Computed values

Task: estimate the DD-r²SCANH result for B7O2N5F2 (P21, No. 4).
Answer: minimum direct energy gap less the fundamental gap with the dielectric-dependent hybrid DD-r²SCANH 0.00 eV

Experiment gives NiV2O6 (P-1) a volume of 10.88 Å³/atom (diffraction).
Task: estimate the r²SCAN+U result for triclinic NiV2O6.
Answer: V/N 10.9 Å³ per atom